First-principles data

tetragonal Ti2NaCP (space group P4mm) / MACE-MPA-0 (machine-learned potential) / lowest zone-centre optic mode frequency (negative when imaginary) 94.53 cm⁻¹
hexagonal Mn5Si3 (space group P63/mcm), +1% [11-20] uniaxial strain / r2SCAN / density of states N(E) averaged over approximately E_F ± 0.4 eV 0.949 states/eV per atom
rhombohedral Co3Ir (space group R-3m) / SevenNet-0 (machine-learned potential) / volume per atom 12 Å³/atom
NiAs-type BiNi, +2% [0001] uniaxial strain / r2SCAN+SOC / density of states N(E) averaged over approximately E_F ± 0.2 eV 0.648 states/eV per atom / average band velocity magnitude at E_F 5.375 10⁵ m/s / energy difference ΔE with respect to the unstrained lattice 1.682 meV per atom / uniaxial stress σ (positive in tension) 1.406 GPa
CdTe / r2SCAN / volume per atom 35 Å³/atom; vs measured: volume = 34.01 Å³/atom (diffraction)
tetragonal GaSb (space group I-4m2) / PET-OMat-S (machine-learned potential) / enthalpy of formation 0.0 eV atom⁻¹; vs measured: GaSb (F-43m): formation enthalpy = -41.8 kJ/mol (298 K)
rhombohedral CuRh (space group R-3m), at 12 GPa / r2SCAN / mass per unit volume 11.30 g cm⁻³ / average distance from each atom to its closest neighbor 2.564 Å / min. NN distance for Rh 2.564 Å
orthorhombic ordered Zr0.5Hf0.5MoSi2 (space group Pmm2) / PBEsol / density of states N(E) averaged over approximately E_F ± 0.2 eV 0.547 states/eV per atom
tetragonal Si2CGe (space group P-4m2) / LDA / volume per atom 15 Å³/atom
orthorhombic ZrSi3O8 (space group Fmm2), (100)-plane biaxial strain: +1.5% / rigid-ion Morse (force field) / volume per atom 21 Å³/atom
monoclinic PdPtTe4 (space group P21/c) / rev-vdW-DF2 / volume per atom 25 Å³/atom
trigonal Ga2NAs (space group P3m1), (0001)-plane biaxial strain: +2.4% / r2SCAN / density of states N(E) averaged over approximately E_F ± 0.2 eV 0.115 states/eV per atom
Fe5Cu3 (space group I4/mmm) / r2SCAN / calculated E_g 0.0 eV
tetragonal Sn2Ni3Ag3 (space group P-4m2) / PBEsol / density of states N(E) averaged over approximately E_F ± 0.2 eV 0.504 states/eV per atom
rhombohedral HfTi2SrO6 (space group R32), at 3 GPa / PBE / density of states N(E) averaged over approximately E_F ± 0.2 eV 0.404 states/eV per atom / spin polarization P close to the Fermi level 47.33 % / maximum site-projected spin moment 0.449 μ_B
hexagonal InLiO2 (space group P-6m2) / MACE-MPA-0 (machine-learned potential) / volume per atom 13 Å³/atom